{"compound": "AlPO4-20", "method": "r2SCAN", "electronic dielectric constant": 1.85, "lab value": "AlPO4 (P3221): electronic permittivity 2.35 (along c, optical value quoted from Weber's handbook)"}
{"compound": "Ba3Ti3O6(BO3)2", "space_group": "P31m", "method": "HSE06", "calculated bandgap [eV]": 4.18}
{"compound": "rhombohedral GeSe", "space_group": "R3m", "method": "r²SCAN, averaged at 300 K", "average hole effective mass [mₑ]": 0.14}
{"compound": "BeRh2O4", "space_group": "Pnma", "method": "r2SCAN", "average volume per atom [Å3/atom]": 9.7}